vacancy-ordered double perovskite WRb<sub>2</sub>Cl<sub>6</sub> in Fm-3m, #225
functional: r2SCAN
ρ<sub>calc</sub>: 3.802 g/cm³
nearest-neighbor distance averaged over all atoms: 2.630 Å
lattice parameter a: 9.971 Å
mean W-site bond distance (CN = 6): 2.374 Å
experimental value: a = 10.02 Å (synchrotron powder X-ray diffraction)

HgAu<sub>2</sub>SiS<sub>4</sub> in I-42m, #121
functional: r2SCAN
ρ<sub>calc</sub>: 7.082 g/cm³
nearest-neighbor distance averaged over all atoms: 2.293 Å
lattice parameter a: 5.627 Å
cell length c: 11.12 Å
mean Au-site bond distance (CN = 4): 2.501 Å

BiInRb<sub>2</sub>I<sub>6</sub> in R3, #146, at 4 GPa
functional: PBEsol
ρ<sub>calc</sub>: 5.686 g/cm³
nearest-neighbor distance averaged over all atoms: 3.094 Å
shortest center-to-vertex distance in the I coordination polyhedron: 2.966 Å
longest I bond length in the first coordination shell: 3.153 Å
volume strain ε<sub>V</sub>: -21.08 %

Zn<sub>2</sub>PtRhTi<sub>2</sub> in P-6m2, #187
functional: PBEsol
ρ<sub>calc</sub>: 10.15 g/cm³
nearest-neighbor distance averaged over all atoms: 2.534 Å
lattice parameter a: 4.356 Å
cell length c: 5.220 Å
mean Zn-site bond distance (CN = 11): 2.706 Å

Ga<sub>2</sub>InBAs<sub>3</sub>P in Cm, #8
functional: r2SCAN
ρ<sub>calc</sub>: 5.141 g/cm³
nearest-neighbor distance averaged over all atoms: 2.268 Å
lattice parameter a: 13.00 Å
b: 3.885 Å
cell length c: 6.752 Å
conventional unit-cell parameter β: 99.39 deg

W<sub>2</sub>MoB<sub>6</sub> in R-3m, #166
functional: r2SCAN
ρ<sub>calc</sub>: 11.14 g/cm³
nearest-neighbor distance averaged over all atoms: 1.945 Å
lattice parameter a: 5.238 Å
cell length c: 9.943 Å
mean interatomic distance between molybdenum and its 12 nearest neighbouring atoms: 2.413 Å
mean interatomic distance between tungsten and its 12 nearest neighbouring atoms: 2.406 Å

ZnBe<sub>3</sub>Se<sub>4</sub> in Amm2, #38
functional: r2SCAN
ρ<sub>calc</sub>: 4.564 g/cm³
nearest-neighbor distance averaged over all atoms: 2.261 Å
lattice parameter a: 3.736 Å
b: 7.489 Å
cell length c: 10.62 Å
mean Be-site bond distance (CN = 4): 2.263 Å

InZnCuBa in R3m, #160
functional: r2SCAN
ρ<sub>calc</sub>: 6.039 g/cm³
nearest-neighbor distance averaged over all atoms: 2.849 Å
lattice parameter a: 4.461 Å
cell length c: 18.24 Å
mean Cu-site bond distance (CN = 6): 2.662 Å

Bi<sub>2</sub>TiZr<sub>3</sub>P<sub>2</sub> in P3m1, #156
functional: r2SCAN
ρ<sub>calc</sub>: 7.850 g/cm³
nearest-neighbor distance averaged over all atoms: 2.663 Å
lattice parameter a: 3.823 Å
cell length c: 13.40 Å
mean Zr-site bond distance (CN = 3): 2.596 Å

Al<sub>2</sub>CoFe<sub>5</sub>V<sub>4</sub> in I4/mmm, #139
functional: PBEsol
ρ<sub>calc</sub>: 7.246 g/cm³
nearest-neighbor distance averaged over all atoms: 2.425 Å
lattice parameter a: 4.009 Å
cell length c: 17.00 Å
mean interatomic distance between iron and its 14 nearest neighbouring atoms: 2.618 Å
mean interatomic distance between cobalt and its 14 nearest neighbouring atoms: 2.615 Å

Zn<sub>5</sub>Ca<sub>2</sub>O<sub>7</sub> in R3m, #160
functional: r2SCAN
ρ<sub>calc</sub>: 4.643 g/cm³
nearest-neighbor distance averaged over all atoms: 1.992 Å
lattice parameter a: 3.340 Å
cell length c: 57.63 Å
mean Ca-site bond distance (CN = 4): 2.170 Å

Y3Si2 in P4/mbm
functional: r2SCAN
ρ<sub>calc</sub>: 4.495 g/cm³
nearest-neighbor distance averaged over all atoms: 2.811 Å
lattice parameter a: 7.496 Å
cell length c: 4.245 Å
mean distance between the Y site and its first-shell neighbors: 3.057 Å

Ag<sub>4</sub>Ti<sub>5</sub>ScIn<sub>2</sub> in I4/mmm, #139
functional: r2SCAN
ρ<sub>calc</sub>: 7.159 g/cm³
nearest-neighbor distance averaged over all atoms: 2.911 Å
lattice parameter a: 4.169 Å
cell length c: 25.23 Å
mean interatomic distance between scandium and its 8 nearest neighbouring atoms: 2.954 Å
mean interatomic distance between titanium and its 8 nearest neighbouring atoms: 2.927 Å

ScAsO4 in I41/a
functional: HSE06
ρ<sub>calc</sub>: 4.947 g/cm³
nearest-neighbor distance averaged over all atoms: 1.775 Å
lattice parameter a: 4.797 Å
cell length c: 10.73 Å
mean interatomic distance between scandium and its 8 nearest neighbouring atoms: 2.233 Å

NaLaSe2 in R-3m
functional: r2SCAN
ρ<sub>calc</sub>: 4.644 g/cm³
nearest-neighbor distance averaged over all atoms: 3.039 Å
lattice parameter a: 4.371 Å
cell length c: 20.74 Å
mean Se-site bond distance (CN = 6): 3.059 Å
experimental value: a = 4.35, c = 20.808 Å (powder X-ray diffraction)

Mo<sub>2</sub>CP in P6<sub>3</sub>/mmc, #194
functional: r2SCAN
ρ<sub>calc</sub>: 7.688 g/cm³
nearest-neighbor distance averaged over all atoms: 2.249 Å
lattice parameter a: 3.213 Å
cell length c: 11.35 Å
mean Mo-site bond distance (CN = 3): 2.147 Å